| Formula | Symmetry | Functional | Result | expt. |
|---|---|---|---|---|
| Ir₃HgN (iridium mercury nitride) | Pm3̄m | PET-OMat-S (machine-learned potential) | bulk modulus K 233 GPa | - |
| GaAlAs₂ (gallium aluminum arsenide) | P3m1 | AM05 | calculated Eg 0.75 eV | - |
| delta′-Ti₂N | - | GFN1-xTB (tight binding) | volume per atom 12.2 Å3/atom | volume 12.58 Å³/atom (diffraction) |
| Mo₂Se₃Te | P3m1 | rev-vdW-DF2 | lattice parameter a 3.360 Å; length of lattice vector c 13.27 Å; ρ 7.122 g/cc; mean NN distance 2.575 Å | - |
| zinc-blende InN | - | rev-vdW-DF2 | transverse sound velocity vt of the polycrystalline aggregate 2.795 km/s; elastic Debye temperature θD 368.3 K | InN (wurtzite, P63mc): Debye temperature 660 K (calorimetric, calorimetry) |
| zinc-blende GaSb | F-43m | PBE | volume per atom 30.4 Å3/atom | - |
| TlAlSb₂ (thallium aluminum antimonide) | P4̄m2 | PBEsol | volume per atom 32.8 Å3/atom | - |
| Pb₃SiC₂ | P3m1 | TPSS | D(E) averaged from about 0.2 eV below to about 0.2 eV above EF 0.282 states/eV per atom | - |